{"formula": "AgLiNd2P4", "sg": "P-4m2", "xc": "PBE", "average volume per atom [A^3/atom]": 19.0}
{"formula": "beta-Si2Sr", "xc": "PBEsol", "mean density of states in a window of roughly ±0.2 eV centred on EF [states/eV per atom]": 0.273, "direction-averaged Drude plasma frequency [eV]": 3.588, "in-plane Drude plasma frequency [eV]": 3.905, "intraband plasma energy for polarisation parallel to the c axis [eV]": 2.850, "directionally averaged resistivity–mean free path product [10⁻¹⁶ Ω m²]": 24.82, "(ρλ)_ab [10⁻¹⁶ Ω m²]": 21.64}
{"formula": "ZrCoBi", "sg": "F-43m", "case": "+1.5% uniaxial strain along [110]", "xc": "GW (G0W0@PBE)", "calculated band gap Eg [eV]": 1.17}
{"formula": "tetragonal FeTe", "sg": "P4/nmm", "xc": "MACE-MPA-0 (machine-learned potential)", "remark": "doubtful: it includes the strain energy of another functional's geometry", "E − E(P63/mmc) [meV atom⁻¹]": -103.0}
{"formula": "NaLiTa2O6", "sg": "R3", "xc": "HSE06@PBE", "calculated minimum direct band gap [eV]": 6.429}
{"formula": "Cu4ClI3", "sg": "Cm", "xc": "PET-MAD-S 1.6 (machine-learned potential)", "average volume per atom [A^3/atom]": 25.2}
{"formula": "N2NbTa", "sg": "P-6", "xc": "PBE+rVV10L", "remark": "doubtful: it includes the strain energy of another functional's geometry", "formation energy per atom [eV atom⁻¹]": -1.19}
{"formula": "Na3OCl", "sg": "Pm-3m", "xc": "PBEsol+D3(BJ)", "lowest q = 0 optical phonon frequency ν_opt (minus sign if imaginary) [cm-1]": 90.99, "mean clamped-ion dielectric constant": 2.930, "long-wavelength refractive index n∞ averaged over polarisation directions": 1.712, "birefringence Δn (ne − no)": 0.000}
{"formula": "AlBNP", "sg": "P-6m2", "case": "+1% uniaxial strain along [11-20]", "xc": "PET-OMat-S+D3(BJ) (machine-learned potential)", "average volume per atom [A^3/atom]": 14.2}
{"formula": "rutile O2V", "sg": "P4_2/mnm", "experiment": "formation enthalpy = -713 kJ/mol (tetragonal)", "xc": "PBE", "formation energy per atom [eV atom⁻¹]": -2.37}
{"formula": "alpha-quartz O2Si", "sg": "P3_221", "experiment": "volume = 12.56 Å³/atom (diffraction)", "xc": "SevenNet-0+D3(BJ) (machine-learned potential)", "average volume per atom [A^3/atom]": 12.6}
{"formula": "15R-CSi", "case": "+1.5% biaxial strain in the (0001) plane, other dimensions held", "experiment": "unstrained CSi (3C, F-43m): smallest direct gap = 6.0 eV (298 K)", "xc": "mBJ", "calculated minimum direct band gap [eV]": 4.213}
{"formula": "Cr3MoO12", "sg": "Pmm2", "xc": "LDA", "mean density of states in a window of roughly ±0.4 eV centred on EF [states/eV per atom]": 0.180}
{"formula": "B3 OZn", "experiment": "OZn (zincite, P63mc): bulk modulus = 142.6 GPa (single crystal, 298 K, adiabatic, constant electric field)", "xc": "SevenNet-0+D3(BJ) (machine-learned potential)", "bulk modulus B [GPa]": 136}
{"formula": "AuNiSn2", "sg": "R3", "xc": "PBE", "formation energy per atom [eV atom⁻¹]": -0.19}
{"formula": "GeSi7", "sg": "P-43m", "xc": "GFN1-xTB (tight binding)", "average volume per atom [A^3/atom]": 22.3}
{"formula": "BN", "sg": "F-43m", "experiment": "band gap = 6.4 eV (zincblende, 300 K, indirect)", "xc": "PBE0@PBE", "calculated band gap Eg [eV]": 6.49}
{"formula": "TaMo", "sg": "Pm-3m", "case": "+1.8% shear strain between [001] and [110]", "xc": "PET-OMat-S (machine-learned potential)", "strain energy per atom [meV atom⁻¹]": 0.690, "shear stress σs [GPa]": 0.758}
{"formula": "GaN", "case": "+3.6% biaxial strain in the (0001) plane", "experiment": "unstrained GaN (wurtzite, P63mc): band gap = 3.39 eV (298 K)", "xc": "HSE06@PBE", "calculated band gap Eg [eV]": 2.38}
{"formula": "MoN4W2Zr", "sg": "P2/m", "case": "+0.8% uniaxial strain along [100]", "xc": "PBEsol", "first-shell Zr bond distance (max.) [Å]": 2.257, "average strain perpendicular to the loading direction [%]": -0.221}
{"formula": "rock-salt HfN", "sg": "Fm-3m", "case": "-1% biaxial strain in the (001) plane", "xc": "LDA+SOC", "mean density of states in a window of roughly ±0.2 eV centred on EF [states/eV per atom]": 0.293, "⟨vF⟩ [10⁵ m/s]": 10.92}
{"formula": "3R-MoS2", "case": "+1.6% uniaxial strain along [11-20]", "experiment": "MoS2 (P63/mmc): electron mass = 0.85 m_e (approximate, electron-doped surface layer, density of order 1e13 cm-2, ARPES)", "xc": "PBE+D3(BJ)", "remark": "doubtful", "conduction-band effective mass [m_0]": 0.66}
{"formula": "AlBiO3", "sg": "R3m", "case": "+1% biaxial strain in the (0001) plane", "xc": "PBEsol", "harmonic average of the effective mass of holes over crystal directions [m_0]": 1.380, "strain energy per atom [meV atom⁻¹]": 2.267, "mean in-plane normal stress in the tension-positive convention [GPa]": 3.620}
{"formula": "O6TiZr2", "sg": "Immm", "xc": "LDA", "ρ [g/cm³]": 5.982, "average nearest-neighbor distance ⟨dNN⟩ [Å]": 2.100, "a-axis lattice constant [Å]": 3.516, "cell length b [Å]": 4.944, "lattice parameter c [Å]": 10.42, "avg. NN distance at the Ti site (8 neighbors) [Å]": 2.094}